Calculations on TiAl3-type TaGa3 (+2% biaxial strain in the (001) plane) with PBEsol yield a cell parameter a of 3.868 Å, a lattice parameter c of 8.567 Å, a mass density of 10.11 g cm⁻³, a mean NN distance of 2.735 Å, a shortest Ga–neighbor distance in the first coordination shell of 2.735 Å and a d_max from Ga to its first coordination shell of 2.886 Å. Experimentally, unstrained TaGa3 (I4/mmm) has a = 3.79, c = 8.94 Å (diffraction).
With PBE, we obtain for AgCu2Sb (P3m1) (-1.5% uniaxial strain along [11-20]) a cell parameter a of 4.363 Å, a lattice parameter c of 13.02 Å, a mass density of 8.386 g cm⁻³, a mean NN distance of 2.631 Å, a shortest Ag–neighbor distance in the first coordination shell of 2.526 Å and a d_max from Ag to its first coordination shell of 3.349 Å.
With LDA, we obtain for Ga5Al3As4Sb4 (Cm) (+2% uniaxial strain along [100]) a cell parameter a of 28.66 Å, a cell length b of 4.112 Å, a lattice parameter c of 7.133 Å, a mass density of 4.984 g cm⁻³, a mean NN distance of 2.505 Å and a shortest Sb–neighbor distance in the first coordination shell of 2.566 Å.
With PBEsol, we obtain for Cr3GaB4 (Pmmm) (+1.2% biaxial strain in the (001) plane) a cell parameter a of 2.950 Å, a cell length b of 2.963 Å, a lattice parameter c of 7.988 Å, a mass density of 6.396 g cm⁻³, a mean NN distance of 1.955 Å and a relative change in the (001) interplanar spacing of -0.836 %.
Calculations on VSe (Cmcm) with PBEsol yield a cell parameter a of 3.780 Å, a cell length b of 5.959 Å, a lattice parameter c of 5.939 Å, a mass density of 6.450 g cm⁻³ and a mean NN distance of 2.552 Å.
Calculations on ZrTe2 (P-3m1) (+0.5% biaxial strain in the (0001) plane) with PBE+D3(BJ) yield a cell parameter a of 3.885 Å, a lattice parameter c of 6.502 Å, a mass density of 6.769 g cm⁻³, a mean NN distance of 2.884 Å, a shortest Te–neighbor distance in the first coordination shell of 2.884 Å and a d_max from Te to its first coordination shell of 2.884 Å. Measurements on unstrained ZrTe2 (P-3m1) find a = 3.945, c = 6.624 Å and a density of 6.38 g/cm³.
With rev-vdW-DF2, we obtain for CrS2 (P-3m1) a cell parameter a of 3.307 Å, a lattice parameter c of 5.306 Å, a mass density of 3.837 g cm⁻³, a mean NN distance of 2.339 Å, a shortest Cr–neighbor distance in the first coordination shell of 2.339 Å and a d_max from Cr to its first coordination shell of 2.339 Å.
Calculations on SrAl2SnO6 (P4/mmm) (at 8 GPa) with LDA yield a cell parameter a of 3.659 Å, a lattice parameter c of 7.195 Å, a mass density of 6.142 g cm⁻³, a mean NN distance of 1.954 Å and a mean distance between the aluminum site and the 6 closest atoms of 1.824 Å.
With r2SCAN, we obtain for RbC8 (Fddd) (-2.25% uniaxial strain along [010]) a cell parameter a of 4.975 Å, a cell length b of 8.391 Å, a lattice parameter c of 22.61 Å, a mass density of 2.556 g cm⁻³, a mean NN distance of 1.597 Å and a shortest Rb–neighbor distance in the first coordination shell of 3.152 Å. As measured, RbC8 (Fddd) has a = 4.926, b = 8.532, c = 22.471 Å (X-ray diffraction, on the paper's own axes).
Calculations on LaScNiO4 (I4mm) with PBEsol yield a cell parameter a of 3.681 Å, a lattice parameter c of 12.00 Å, a mass density of 6.261 g cm⁻³ and a mean NN distance of 1.975 Å.
Calculations on GeSi2 (I-4m2) (-1% uniaxial strain along [001]) with PBE yield a cell parameter a of 3.940 Å, a lattice parameter c of 16.46 Å, a mass density of 3.347 g cm⁻³, a mean NN distance of 2.394 Å, a shortest Si–neighbor distance in the first coordination shell of 2.377 Å and a d_max from Si to its first coordination shell of 2.415 Å.
With rVV10, we obtain for NbMoSe4 (Pmma) (at 2 GPa) a cell parameter a of 12.63 Å, a cell length b of 3.403 Å, a lattice parameter c of 5.904 Å, a mass density of 6.603 g cm⁻³ and a mean NN distance of 2.582 Å.
Calculations on SnSi11 (C222) with r2SCAN yield a cell parameter a of 2.718 Å, a cell length b of 6.853 Å, a lattice parameter c of 21.01 Å, a mass density of 3.630 g cm⁻³, a mean NN distance of 2.493 Å and a shortest Sn–neighbor distance in the first coordination shell of 2.718 Å.
Calculations on LaLuAl2O6 (R32) (+1% biaxial strain in the (0001) plane) with PBE yield a cell parameter a of 5.391 Å, a lattice parameter c of 12.89 Å, a mass density of 7.119 g cm⁻³, a mean NN distance of 2.003 Å, a shortest Al–neighbor distance in the first coordination shell of 1.911 Å and a d_max from Al to its first coordination shell of 1.951 Å.
Calculations on WO3 (P1) with PBE yield a cell parameter a of 7.394 Å, a cell length b of 7.711 Å, a lattice parameter c of 8.167 Å, a mass density of 5.890 g cm⁻³, a mean NN distance of 1.827 Å and a shortest W–neighbor distance in the first coordination shell of 1.716 Å. As measured, WO3 (monoclinic, P21/c) has a density of 7.2 g/cm³.
With PBEsol, we obtain for Rb2MoO4 (C2/m) (+1.5% uniaxial strain along [100]) a cell parameter a of 12.94 Å, a cell length b of 6.167 Å, a lattice parameter c of 7.803 Å, a mass density of 3.930 g cm⁻³, a mean NN distance of 2.071 Å and a shortest Rb–neighbor distance in the first coordination shell of 2.805 Å. As measured, unstrained Rb2MoO4 (I, monoclinic, C2/m) has a density of 3.877 g/cm³ (X-ray powder diffraction).
Calculations on FeSb2S4 (Pnma) (at 6 GPa) with PBEsol (remark: doubtful) yield a cell parameter a of 10.66 Å, a cell length b of 3.556 Å, a lattice parameter c of 12.92 Å, a mass density of 5.798 g cm⁻³, a mean NN distance of 2.306 Å and a shortest Fe–neighbor distance in the first coordination shell of 2.151 Å. In the lab, FeSb2S4 (berthierite, Pnma) at ambient pressure shows a density of 4.64 g/cm³. In the lab, FeSb2S4 (orthorhombic berthierite, Pnma) shows a = 11.385, b = 3.765, c = 14.147 Å (Pnma setting, powder XRD, on the paper's own axes).
With PBE, we obtain for ordered AlAs0.5Sb0.5 (R3m) (-1.5% biaxial strain in the (0001) plane) a cell parameter a of 4.166 Å, a lattice parameter c of 20.93 Å, a mass density of 3.969 g cm⁻³, a mean NN distance of 2.529 Å, a shortest Sb–neighbor distance in the first coordination shell of 2.617 Å and a d_max from Sb to its first coordination shell of 2.686 Å.
With PBEsol, we obtain for ordered Ga0.75Al0.25N (Pm) (-2% biaxial strain in the (001) plane) a cell parameter a of 5.038 Å, a cell length b of 3.101 Å, a lattice parameter c of 5.550 Å, a mass density of 5.596 g cm⁻³, a mean NN distance of 1.902 Å and a shortest Ga–neighbor distance in the first coordination shell of 1.919 Å.
Calculations on RuPdGe2 (Pmn21) (-1.5% biaxial strain in the (100) plane) with r2SCAN yield a cell parameter a of 3.290 Å, a cell length b of 5.666 Å, a lattice parameter c of 6.478 Å, a mass density of 9.700 g cm⁻³, a mean NN distance of 2.462 Å and a shortest Pd–neighbor distance in the first coordination shell of 2.443 Å.
Calculations on ordered GaTe0.25Se0.25S0.5 (Fmm2) (-1% uniaxial strain along [001]) with r2SCAN yield a cell parameter a of 6.258 Å, a cell length b of 10.95 Å, a lattice parameter c of 11.42 Å, a mass density of 4.665 g cm⁻³, a mean NN distance of 2.533 Å and a shortest S–neighbor distance in the first coordination shell of 2.305 Å.
With PBE+D3(BJ), we obtain for CuSbS2 (Pnma) a cell parameter a of 6.014 Å, a cell length b of 3.763 Å, a lattice parameter c of 14.17 Å, a mass density of 5.167 g cm⁻³ and a mean NN distance of 2.325 Å. When it is measured, a = 6.016, b = 3.797, c = 14.499 Å (diffraction, on the paper's own axes) and the density is 5.01 g/cm³ (chalcostibite, calculated from X-ray cell).
Calculations on AgSbAsI (Pmc21) with PBEsol yield a cell parameter a of 3.550 Å, a cell length b of 5.131 Å, a lattice parameter c of 11.88 Å, a mass density of 6.620 g cm⁻³ and a mean NN distance of 2.685 Å.
With PBE, we obtain for NbMoV2O8 (Pmmm) (+0.8% biaxial strain in the (001) plane) a cell parameter a of 2.947 Å, a cell length b of 6.723 Å, a lattice parameter c of 6.732 Å, a mass density of 5.214 g cm⁻³, a mean NN distance of 1.987 Å and a shortest Nb–neighbor distance in the first coordination shell of 1.977 Å.
With PBE+D3(BJ), we obtain for TiMo3Se4Te4 (P3m1) (+1% biaxial strain in the (0001) plane) a cell parameter a of 3.442 Å, a lattice parameter c of 26.17 Å, a mass density of 7.187 g cm⁻³, a mean NN distance of 2.618 Å, a shortest Se–neighbor distance in the first coordination shell of 2.516 Å and a d_max from Se to its first coordination shell of 2.564 Å.
Calculations on Mg2NiZn7O10 (Cm) with PBE+U yield a cell parameter a of 5.708 Å, a cell length b of 3.282 Å, a lattice parameter c of 26.33 Å and an angle β between the conventional lattice vectors a and c of 90.70 deg.
Calculations on NdCrS3 (Pnma) with PBE yield a cell parameter a of 7.669 Å, a cell length b of 3.770 Å and a lattice parameter c of 13.17 Å. Experimentally, it has a = 7.69, b = 3.77, c = 13.06 Å (on the paper's own axes).
With PBE, we obtain for RuCoSi4 (P4/mmm) (at 16 GPa) a cell parameter a of 3.643 Å, a lattice parameter c of 5.829 Å, a mass density of 5.848 g cm⁻³, a mean NN distance of 2.278 Å, a shortest Si–neighbor distance in the first coordination shell of 2.249 Å and a d_max from Si to its first coordination shell of 2.639 Å.
With PBE, we obtain for NiAs-type SnCu (+0.75% uniaxial strain along [0001]) a cell parameter a of 4.194 Å, a lattice parameter c of 5.107 Å, a mass density of 7.780 g cm⁻³, a mean NN distance of 2.645 Å, a shortest Sn–neighbor distance in the first coordination shell of 2.737 Å and a d_max from Sn to its first coordination shell of 2.737 Å. Measurements on unstrained SnCu (NiAs type, P63/mmc) find a = 4.198, c = 5.096 Å.
Calculations on WMoGeSi3 (Cm) with PBEsol yield a cell parameter a of 8.544 Å, a cell length b of 3.224 Å, a lattice parameter c of 6.454 Å, a mass density of 8.811 g cm⁻³, a mean NN distance of 2.597 Å and an angle β between the conventional lattice vectors a and c of 112.2 deg.
With PBE, we obtain for Rb2PtS2 (Immm) (-3% biaxial strain in the (001) plane) a cell parameter a of 3.578 Å, a cell length b of 7.154 Å, a lattice parameter c of 10.19 Å, a mass density of 5.476 g cm⁻³, a mean NN distance of 2.763 Å and a shortest S–neighbor distance in the first coordination shell of 2.367 Å. In experiments on Rb2PtS2 (Immm), a = 3.64, b = 7.33, c = 9.87 Å (diffraction, on the paper's own axes).
Calculations on a sheet of TiSTe (+1.5% uniaxial strain in its plane, at right angles to a shortest lattice vector) with PBEsol yield a cell parameter a of 3.405 Å, a cell length b of 6.178 Å, a mean NN distance of 2.518 Å, a height difference Δz between the highest and lowest atoms of 3.756 Å, a shortest Ti–neighbor distance in the first coordination shell of 2.403 Å and a d_max from Ti to its first coordination shell of 2.417 Å.